* Y2CoRuGa (Imm2): r2SCAN mean atomic volume 19.5 A^3/atom
* PbBiVO5 (P-1): HSE06 calculated VBM–CBM gap 4.00 eV
* HgInAlTe4 (I-4): HSE06 calculated smallest direct band-gap energy Eg,dir 1.53 eV
* HfTiInC (P63mc): r2SCAN+rVV10 hyperbolic window width ΔE 0.00 eV, C*ab 5, L* value 77, a* (+ red, − green) -2, b* 5, lowest of the three principal plasma energies 1.83 eV
* BaTaO3 (Pm-3m), species: O2: r2SCAN exothermicity of the O2 uptake reaction 9.13 eV per molecule, gravimetric O2 uptake in the first step 2.0 %
* dilithium cuprate (C2/m): r2SCAN mass per unit volume 3.96 g/cc, cohesive energy of the solid 4.06 eV per atom [experimental value: Li2CuO2 (Immm): density = 3.68 g/cm³ (single crystal, X-ray diffraction)]
* K3PtGe4 (Pmmn): r2SCAN mass per unit volume 4.24 g/cc, decomposition energy ΔEd (compound minus competing phases) 24 meV atom⁻¹, cohesive energy of the solid 3.29 eV per atom, density of states at the Fermi energy 0.18 per eV per atom
* Na2B2O3(OH)2 (P2/c): HSE06 (remark: without LO-TO splitting) highest-frequency Γ mode without LO–TO splitting 3051 1/cm
* Ba2OI2 (Ibam): r2SCAN+rVV10 magnetic moment 0.00 μB/atom
* NaGeCl3 (R3c): r2SCAN mass per unit volume 2.53 g/cc, cohesive energy of the solid 3.13 eV per atom
* LaBiO3 (P3m1): r2SCAN magnetic moment 0.00 μB/atom
* Li3NbO4 (C2): HSE06 mean atomic volume 9.2 A^3/atom [experimental value: Li3NbO4 (C2/m): volume = 9.39 Å³/atom (20 K, diffraction)]